Simulation summary

Within LDA, WVS3Se (space group P3m1) (remark: doubtful) is found to have a mean atomic volume of 17.0 Å³/atom. wurtzite GaP (space group P63mc) was studied in LDA, where its mean atomic volume equals 20.1 Å³/atom. Experimentally, GaP (F-43m) has a volume of 20.24 Å³/atom (diffraction). Within HSE06, ZnSc2SSe3 (space group P1) is found to have a mean atomic volume of 27.7 Å³/atom. Within PBEsol, Na2BeGeSeS3 (space group P1) is found to have an average high-frequency dielectric constant of 5.245 and a long-wavelength refractive index n∞ averaged over polarisation directions of 2.290. RbKPdBr4 (space group Pmmm) (pressure: 6 GPa) was studied in HSE06, where its mean atomic volume equals 28.1 Å³/atom. Within PET-MAD-S 1.6 (machine-learned potential), TaW2 (space group Fd-3m) is found to have a formation energy from the elements of -0.02 eV/atom. BaAuGaSn2 (space group I4mm) was studied in PBEsol, where its C33 equals 89.30 GPa, its C44 equals 38.24 GPa, its isotropically averaged Drude plasma energy equals 5.009 eV, its ħω_p,ab equals 5.568 eV, its Drude plasma energy ħω_p along the c axis equals 3.644 eV and its ρ × λ (directional average) equals 17.55 10⁻¹⁶ Ω m². Ge2Si7C (space group R3m) was studied in r²SCAN, where its DOS near EF (about ±0.2 eV) equals 0.045 states/eV per atom. Within WC, HfW2C3 (space group P-3m1) is found to have a DOS near EF (about ±0.2 eV) of 0.450 states/eV per atom. Within r²SCAN, Zr4CN3 (space group R-3m) (pressure: 9 GPa) is found to have a DOS near EF (about ±0.2 eV) of 0.285 states/eV per atom. Within GW (G0W0 from PBEsol), FeZn (space group Pm-3m) is found to have a DOS near EF (about ±0.2 eV) of 0.999 states/eV per atom and a spin polarisation near the Fermi level of -53.95 %. Within PBEsol, Ta4CuAu2 (space group Cmmm) is found to have a DOS near EF (about ±0.2 eV) of 0.759 states/eV per atom, a G_VRH of 95.68 GPa, a Young's modulus (Voigt–Reuss–Hill average) of 250.3 GPa, a ν_VRH of 0.308, a polycrystalline P-wave velocity of 4.509 km/s and a speed of sound (shear waves, polycrystal) of 2.374 km/s. Within PBEsol, Cs2CdTe2 (space group Ibam) is found to have a lowest q = 0 optical phonon frequency ν_opt (minus sign if imaginary) of 37.66 1/cm, an average high-frequency dielectric constant of 4.868 and a long-wavelength refractive index n∞ averaged over polarisation directions of 2.206. Within r²SCAN, W2Ta3 (space group C2/m) (constrained to the Nb2Ta3 lattice) is found to have a DOS near EF (about ±0.2 eV) of 0.885 states/eV per atom. ordered HgSe0.4Te0.6 (space group I-4m2) was studied in PBEsol, where its lowest q = 0 optical phonon frequency ν_opt (minus sign if imaginary) equals 16.33 1/cm. MgHg4STe4 (space group I-4m2) (-1.5% biaxial strain in the (001) plane) was studied in PBEsol (remark: without LO-TO splitting), where its highest optical phonon frequency at Γ equals 274 1/cm. Y2NO (space group C2/m) was studied in PBEsol, where its DOS near EF (about ±0.4 eV) equals 0.248 states/eV per atom. Ge4RuP4 (space group P1) (biaxial ε∥ = -1.5%, (001) plane) was studied in HSE06, where its computed lowest direct bandgap equals 2.014 eV, its total energy per atom referenced to zero strain equals 6.147 meV atom⁻¹ and its avg. in-plane stress (+ = tension) equals -3.722 GPa. Within rev-vdW-DF2, K2ThI2Br4 (space group C2/m) is found to have a formation energy from the elements of -1.88 eV/atom. Within PBEsol+DMFT, NiAgIn4 (space group P4/mmm) (pressure: 6 GPa) is found to have a maximum long-time d-shell magnetic moment in the paramagnetic phase of 0.033 μ_B, a maximum equal-time d-shell moment of 0.938 μ_B and a quasiparticle mass renormalisation of 1.061. Within HSE06, ZrCoSi2 (space group R-3m) is found to have a θD from the mean sound velocity of 559.6 K. FrKI2 (space group R-3m) (biaxial ε∥ = -1.5%, (0001) plane) was studied in HSE06+BSE, where its refractive index at λ = 589 nm from the Bethe–Salpeter equation equals 1.948. Within r²SCAN, Mg6CdO7 (space group R-3m) is found to have a lowest q = 0 optical phonon frequency ν_opt (minus sign if imaginary) of 79.45 1/cm, an orientation-averaged phonon thermal conductivity at 300 K of 15.43 W/(m·K), a lattice thermal conductivity perpendicular to the c axis at 300 K of 18.94 W/(m·K), a lattice thermal conductivity κL along c at 300 K of 8.402 W/(m·K) and an average lattice thermal conductivity of the isotopically pure crystal at 300 K of 16.37 W/(m·K). Within HSE06, ordered In0.75Al0.25As0.5Sb0.5 (space group P3m1) (pressure: 2 GPa) is found to have a computed electronic band gap of 0.00 eV. InAlS3 (space group Cmc21) was studied in BEEF-vdW (remark: without LO-TO splitting), where its highest optical phonon frequency at Γ equals 459 1/cm. Within SevenNet-0+D3(BJ) (machine-learned potential), In7PAs6 (space group R3m) (uniaxial [11-20] strain of +2%) is found to have a lowest q = 0 optical phonon frequency ν_opt (minus sign if imaginary) of 22.75 1/cm. Within HISS, zircon-type BVO (biaxial ε∥ = +2.25%, (001) plane) is found to have a lowest q = 0 optical phonon frequency ν_opt (minus sign if imaginary) of -55.03 1/cm. Within HSE06, BaS2 (space group I4/mcm) is found to have a computed lowest direct bandgap of 2.657 eV. Within PBEsol, Na2LaYSe4 (space group P2/m) (remark: without LO-TO splitting) is found to have a highest optical phonon frequency at Γ of 204 1/cm. Ba4N2HCl (space group R-3m) was studied in PBEsol, where its electron effective mass m* equals 0.72 m₀. Within PET-OMat-S (machine-learned potential), KLaSe2 (space group R-3m) is found to have a mean atomic volume of 32.9 Å³/atom. magnetite (Fe3O4) (space group Fd-3m) (at 10 GPa) was studied in CHGNet 0.3.0 (machine-learned potential), where its mean atomic volume equals 10.4 Å³/atom. Experiment gives Fe3O4 (Fd-3m) at ambient pressure a volume of 10.51 Å³/atom (14 K, diffraction).